DFT results

ZrRuCo5Ge6 in #35, +1.5% biaxial strain in the (010) plane by DFT (PBEsol) → V/N 13 Å³ per atom
4H-SiC, at 8 GPa by GFN1-xTB (tight binding) → V/N 11 Å³ per atom; vs observed: SiC (24-layer polytype, R3m) at ambient pressure: volume 10.37 Å³/atom (diffraction)
MoSTe, isolated sheet by DFT (PBEsol) → average in-plane Young's modulus of the sheet 108.0 N/m
BaSrHf2O6 in P4/mmm by DFT-LDA → calculated Eg 3.5 eV